orthorhombic AlN$_3$Y$_2$ (Immm)
functional: DFT-r2SCAN
crystallographic density D$_x$: 5.365 g/cm³
mean nearest-neighbor separation: 2.231 Å
length of lattice vector a: 3.249 Å
cell length b: 4.814 Å
unit-cell edge length c: 9.770 Å
⟨d⟩ from the Y site to its 6 NNs: 2.385 Å

trigonal ordered MoS$_{1.5}$Te$_{0.5}$ (P$\bar{3}$m1)
functional: PBE+D3(BJ)
crystallographic density D$_x$: 6.101 g/cm³
mean nearest-neighbor separation: 2.458 Å
length of lattice vector a: 3.231 Å
unit-cell edge length c: 25.03 Å
⟨d⟩ from the Mo site to its 6 NNs: 2.483 Å

MgZn3O4 (P4/mmm)
functional: DFT-PBEsol
crystallographic density D$_x$: 6.135 g/cm³
mean nearest-neighbor separation: 2.120 Å
length of lattice vector a: 3.010 Å
unit-cell edge length c: 8.498 Å
⟨d⟩ from the Mg site to its 6 NNs: 2.123 Å

hexagonal Al$_2$Ru$_3$ (P$\bar{6}$m2)
functional: DFT-r2SCAN
crystallographic density D$_x$: 7.690 g/cm³
mean nearest-neighbor separation: 2.413 Å
length of lattice vector a: 4.216 Å
unit-cell edge length c: 5.011 Å
average distance from the Al site to the atoms in its nearest-neighbour shell: 2.593 Å

hexagonal ordered Ti$_{0.5}$Hf$_{0.5}$Ge (P$\bar{6}$m2)
functional: DFT-PBEsol
crystallographic density D$_x$: 8.982 g/cm³
mean nearest-neighbor separation: 2.739 Å
length of lattice vector a: 3.035 Å
unit-cell edge length c: 8.612 Å
⟨d⟩ from the Hf site to its 12 NNs: 2.943 Å

YN (P63/mmc)
functional: DFT-PBEsol
crystallographic density D$_x$: 5.099 g/cm³
mean nearest-neighbor separation: 2.303 Å
length of lattice vector a: 3.989 Å
unit-cell edge length c: 4.864 Å
d$_{min}$(Y–any atom): 2.303 Å
experiment: YN (Fm-3m): density = 5.89 g/cm³ (X-ray density)

ScSi2TaO8 (I-4)
functional: DFT-PBE
crystallographic density D$_x$: 5.887 g/cm³
mean nearest-neighbor separation: 1.739 Å
length of lattice vector a: 4.702 Å
unit-cell edge length c: 10.46 Å
average distance from the Si site to the atoms in its nearest-neighbour shell: 2.007 Å

trigonal AlAsP$_2$Sb$_2$ (P3m1)
functional: DFT-PBE
crystallographic density D$_x$: 3.697 g/cm³
mean nearest-neighbor separation: 2.526 Å
length of lattice vector a: 3.883 Å
unit-cell edge length c: 14.02 Å
⟨d⟩ from the Sb site to its 4 NNs: 2.971 Å

tetragonal Bi$_2$BrO$_4$Y (P4/mmm)
functional: DFT-PBE
crystallographic density D$_x$: 7.541 g/cm³
mean nearest-neighbor separation: 2.431 Å
length of lattice vector a: 3.913 Å
unit-cell edge length c: 9.356 Å
⟨d⟩ from the Y site to its 8 NNs: 2.396 Å
experiment: a = 3.868, c = 9.144 Å (diffraction)

Si15C (Amm2)
functional: DFT-PBE
crystallographic density D$_x$: 2.373 g/cm³
mean nearest-neighbor separation: 2.249 Å
length of lattice vector a: 3.773 Å
cell length b: 15.08 Å
unit-cell edge length c: 10.66 Å
average distance from the Si site to the atoms in its nearest-neighbour shell: 2.328 Å

MgNiPBr (Pmm2)
functional: DFT-PBEsol
crystallographic density D$_x$: 3.748 g/cm³
mean nearest-neighbor separation: 2.311 Å
length of lattice vector a: 3.525 Å
cell length b: 4.034 Å
unit-cell edge length c: 6.041 Å
⟨d⟩ from the Ni site to its 4 NNs: 2.312 Å

HfZrNb2Se8 (P2/m)
functional: DFT-PBE
crystallographic density D$_x$: 6.854 g/cm³
mean nearest-neighbor separation: 2.727 Å
length of lattice vector a: 8.294 Å
cell length b: 3.950 Å
unit-cell edge length c: 8.430 Å
conventional unit-cell parameter β: 107.5 deg

cubic ordered CdSe$_{0.75}$S$_{0.25}$ (P$\bar{4}$3m), +1% (001) biaxial strain
functional: DFT-PBE
crystallographic density D$_x$: 5.142 g/cm³
mean nearest-neighbor separation: 2.630 Å
minimum first-shell distance around Se: 2.683 Å
longest center-to-vertex distance in the Se coordination polyhedron: 2.684 Å
perpendicular strain ε$_⊥$ along the (001) normal: -1.419 %

rhombohedral AlN$_6$Sc$_5$ (R32)
functional: DFT-r2SCAN
crystallographic density D$_x$: 3.606 g/cm³
mean nearest-neighbor separation: 2.063 Å
length of lattice vector a: 6.312 Å
unit-cell edge length c: 13.45 Å
⟨d⟩ from the Sc site to its 4 NNs: 2.160 Å

cubic O$_6$Os$_2$Rb (Fd$\bar{3}$m), +2% (001) biaxial strain
functional: DFT-PBEsol
crystallographic density D$_x$: 7.042 g/cm³
mean nearest-neighbor separation: 2.045 Å
minimum first-shell distance around Rb: 3.096 Å
longest center-to-vertex distance in the Rb coordination polyhedron: 3.218 Å
perpendicular strain ε$_⊥$ along the (001) normal: -1.589 %

MgAl2ZrO6 (Pmma), Pmma order with 33% unlike pairs
functional: DFT-PBEsol
crystallographic density D$_x$: 4.651 g/cm³
mean nearest-neighbor separation: 1.893 Å
length of lattice vector a: 5.121 Å
cell length b: 7.440 Å
unit-cell edge length c: 4.975 Å